Within GW (G0W0@HSE06), Pb3ZnSSe3 (Amm2) (at 1 GPa) is found to have a calculated direct gap Eg,dir of 0.898 eV.
Bi2Se3 (R-3) was studied in DFT-HSE06, where its calculated direct gap Eg,dir equals 1.305 eV. When Bi2Se3 (trigonal layered, R-3m) is measured, the band gap is 0.2 eV (optical measurement).
Within MS-PBEl, vacancy-ordered double perovskite Rb2PtCl6 is found to have a calculated direct gap Eg,dir of 2.209 eV.
Within HSE06+D3(BJ), HfPtS4 (P1) (at 3 GPa) is found to have a calculated direct gap Eg,dir of 1.467 eV.
Within DFT-HSE06, Sc2SeTe2 (R-3m) is found to have a calculated direct gap Eg,dir of 1.752 eV.
C10H6O6 (C2/c) (at 0.5 GPa) was studied in HISS, where its calculated direct gap Eg,dir equals 3.506 eV.
Within DFT-PBEsol, ScInS2 (P63/mmc) (+0.5% biaxial strain in the (10-10) plane) is found to have a calculated direct gap Eg,dir of 1.215 eV.
Within WC, Rb2PbSe2O8 (R-3m) is found to have a calculated direct gap Eg,dir of 3.826 eV.
Within HSE06+D3(BJ), C4H9Cl2F3O3PSeSb (P21/c) (on the lattice of C4H9Cl2F3O3PSSb) is found to have a calculated direct gap Eg,dir of 4.596 eV and a harmonic mean of the directional hole effective masses of 2.914 m_e.
SiGe5O12 (Cm) (at 3 GPa) was studied in DFT-HSE06, where its calculated direct gap Eg,dir equals 5.704 eV.
Within HSE06+D3(BJ), CH6F6N3As (R-3m) (at 1.5 GPa) is found to have a calculated direct gap Eg,dir of 5.412 eV.
GaInPAs (Pmm2) (at 0.5 GPa) was studied in B1WC, where its calculated direct gap Eg,dir equals 1.141 eV.